First-principles data

Crystal	Symmetry	System	Method	Result	measured
Hf4WOsSb2	I4/mcm, no. 140	without spin polarization	GGA-PBE	formation energy per atom -0.32 eV per atom	-
MgMnHF3	Cc	-	r²SCAN+U	volume per atom 11.4 Å³ per atom	-
K2Te3	Pmmn	-	HSE	calculated band gap E_g 1.26 eV	-
LiBa3Bi2	I4/mmm	-	r²SCAN	volume per atom 38.9 Å³ per atom	-
BeMnSiO4	I-4	element: Mn	PBEsol+U+V (U and V by linear response)	largest atomic magnetic moment from PBEsol+U+V 4.18 μB	-
SrZnAl2Si	I4mm, no. 107	-	GGA-PBE	volume per atom 20.3 Å³ per atom	-
hexagonal K3Bi	P63/mmc, no. 194	-	r²SCAN	volume per atom 45.2 Å³ per atom	volume 45.17 Å³/atom (diffraction)
K2CdRuCl6	Fm-3m, no. 225	-	r²SCAN+rVV10	net magnetic moment μ 0.00 μ_B/atom	-